First-principles data

Pb2SnTiO6 (space group P4mm, tetragonal) / revPBE / theoretical E_g^dir 2.313 eV
BiSbTe3, 2D sheet / r²SCAN / theoretical E_g^dir 1.208 eV
SnGe4SeTe4 (space group Cm, monoclinic) / GLLB-SC / theoretical E_g^dir 0.818 eV
WMoS2Se2 (space group P-6m2, hexagonal), biaxial ε_∥ = +1.5%, (0001) plane / GFN1-xTB (tight binding) (remark: doubtful: it relaxed to a cell whose proportions differ from the given one's by over 8%) / theoretical E_g^dir 0.391 eV [measured: WMoS2Se2 (alloy, P63/mmc): optical gap = 1.74 eV (nanostructure, UV-Vis absorbance)]
R-niobium pentoxide (space group C2/m, monoclinic), under uniaxial strain of +2% in the [100] direction / PW91 / theoretical E_g^dir 2.551 eV [measured: unstrained Nb2O5 (orthorhombic, Pbam): band gap = 3.5 eV]
In2AlGaP3As (space group Pmm2, orthorhombic), under 2 GPa / r²SCAN / theoretical E_g^dir 1.626 eV
Zn3S2Se (space group C222, orthorhombic) / HSE06@PBE / theoretical E_g^dir 1.967 eV
zinc-blende gallium nitride (space group F-43m, cubic), under 4.5 GPa / PBE0 / theoretical E_g^dir 3.680 eV [measured: GaN (cubic, F-43m) at ambient pressure: band gap = 3.3 eV]
HgZn5S4Se2 (space group Cm, monoclinic) / HSE06@PBE / theoretical E_g^dir 1.835 eV
strontium titanate (space group I4/mcm, tetragonal), in the unit cell of SrZrO3 / r²SCAN / theoretical E_g^dir 1.826 eV [measured: unstrained SrTiO3 (I4/mcm): band gap = 3.2 eV (single crystal, 4.2 K, spectroscopic ellipsometry)]
BaCaHfZrO6 (space group Pmmm, orthorhombic), in the unit cell of BaPbHfZrO6 / PBE0 / theoretical E_g^dir 5.776 eV
thallium chloride (space group Fm-3m, cubic), under uniaxial strain of +0.75% in the [001] direction / HSE06@PBE / theoretical E_g^dir 3.304 eV [measured: unstrained TlCl (Pm-3m): smallest direct gap = 3.42 eV]
GaAlN2 (space group P3m1, trigonal), +3% strain along [0001], no Poisson relaxation / PBEsol / theoretical E_g^dir 2.501 eV
WMoSe3Te, 2D sheet, uniaxially strained in-plane by +0.75%, normal to a shortest lattice vector / HSE06@PBE / theoretical E_g^dir 1.788 eV
InAlO3 (space group R32), +1% biaxial strain in the (10-10) plane / HSE06@PBE / theoretical E_g^dir 4.454 eV
Al8Te3Se3S2 (space group Pm, monoclinic), in the unit cell of Ga8Te3Se3S2 / HSE06@PBE / theoretical E_g^dir 1.314 eV
PZT 60/40 (space group Cm, monoclinic), +2% strain along [100], no Poisson relaxation / r2SCAN+rVV10 / theoretical E_g^dir 3.138 eV
HfSnS4 (space group P-3m1, trigonal), under 0.5 GPa / PBE0 / theoretical E_g^dir 3.253 eV
strontium hafnate (space group Pm-3m, cubic), in the unit cell of SrTiO3 / GW (G0W0@PBE) / theoretical E_g^dir 5.897 eV [measured: SrHfO3 (Pnma): band gap = 6.1 eV (film, spectroscopic ellipsometry)]
sphalerite zinc selenide / GW (G0W0@PBE) / theoretical E_g^dir 2.350 eV [measured: band gap = 2.67 eV (cubic, 300 K)]
ScGaO3 (space group Cm), on the lattice of InGaO3 / PBE+rVV10L / theoretical E_g^dir 2.782 eV
In2SeS (space group R3m, rhombohedral) / HSE06@PBE / theoretical E_g^dir 0.937 eV
BaCaHf2O6 (space group P4/mmm, tetragonal), in the unit cell of BaSrHf2O6 / PW91 / theoretical E_g^dir 3.910 eV
CsAg3O2 (space group P-3m1, trigonal) / GW (G0W0@PBE) / theoretical E_g^dir 2.838 eV
SiGe (space group C2/c, monoclinic), under 1.5 GPa / GFN1-xTB (tight binding) / theoretical E_g^dir 0.369 eV
PbSrZrSnO6 (space group P4/mmm) / HSE06@PBE / theoretical E_g^dir 4.021 eV
Li2NiHfS4 (space group P2/m, monoclinic) / HSE06 / theoretical E_g^dir 1.477 eV
SbSeI (space group Pnma), +0.5% uniaxial strain along [100] / PBE+D3(BJ) / theoretical E_g^dir 1.366 eV
2H-WSSe, +2% biaxial (0001) strain at constant perpendicular cell length / r2SCAN+D3(BJ) / theoretical E_g^dir 1.528 eV [measured: WSSe (alloy, P63/mmc): optical gap = 1.77 eV (1 layer, micro-photoluminescence peak)]
WMoSe4 (space group P-6m2, hexagonal) / r2SCAN+rVV10 / theoretical E_g^dir 1.340 eV [measured: WMoSe4 (alloy, P63/mmc): smallest direct gap = 1.6 eV (80 K, reflectance)]
yttrium orthoaluminate (space group R32, rhombohedral), under uniaxial strain of -1% in the [0001] direction / HSE06@PBE / theoretical E_g^dir 6.060 eV
SnGe2SiO8 (space group Imm2, orthorhombic), biaxial ε_∥ = +3%, (100) plane / PW91 / theoretical E_g^dir 1.007 eV